| Crystal | Symmetry | Method | Atomic volume [Å3/atom] | experiment |
|---|---|---|---|---|
| lithium manganese silicate | Pc, no. 7 | r2SCAN+U | 10.6 | Li2MnSiO4 (Pmn21): volume 10.52 Å³/atom (295 K, diffraction) |
| PtSnTe (platinum tin telluride) | P2_13, no. 198 | DFT-PBE | 23.9 | - |